[r²SCAN] Mg3SbBi (space group P3m1), (0001) in-plane biaxial strain of -1.6%: theoretical min. direct gap = 1.302 eV
[PBEsol] FePtPdNi (space group Pmmm), -4.5% biaxial strain in the (010) plane: longest Pt bond length in the first coordination shell = 2.696 angstrom, strain component in the direction normal to (010) = 5.177 %
[PBEsol] ordered Mg0.2Cd0.8Se0.4Te0.6 (space group I-4m2), +1.5% [110] uniaxial strain: unit cell dimension a = 4.508 angstrom, lattice constant c = 30.80 angstrom, volumetric mass density = 5.385 g/cm³, mean nearest-neighbour distance = 2.712 angstrom, shortest bond length from Mg to its first coordination sphere = 2.596 angstrom, longest Mg bond length in the first coordination shell = 2.596 angstrom
[r²SCAN] ordered PbSe0.25S0.75 (space group Pm-3m): theoretical band-gap energy = 0.43 eV
[revTPSS] ScN (space group P6_3mc), in the GaN lattice: theoretical band-gap energy = 2.82 eV; vs experiment: unstrained ScN (Fm-3m): band gap 0.9 eV
[PBEsol] Mg5ZnO6 (space group Cmmm), at 8 GPa: longest Mg bond length in the first coordination shell = 2.089 angstrom, dilatation ΔV/V = -4.312 %
[PBEsol] MoTe2 (space group Pnnm): E_form = -0.15 eV/atom; vs experiment: MoTe2 (P21/m): formation enthalpy -84 kJ/mol (powder, 298.15 K, quoted from O'Hare and Hope)
[PBEsol] D022 TiAl3: density of electronic states g(E) within roughly 0.2 eV on either side of the Fermi level = 0.433 states/eV per atom, average Fermi velocity = 4.697 10⁵ m/s, direction-averaged ω_p = 4.231 eV, Drude plasma frequency for light polarized in the basal plane = 4.358 eV, intraband plasma frequency ω_p (E ∥ c) = 3.965 eV, direction-averaged ρλ = 14.41 10⁻¹⁶ Ω m²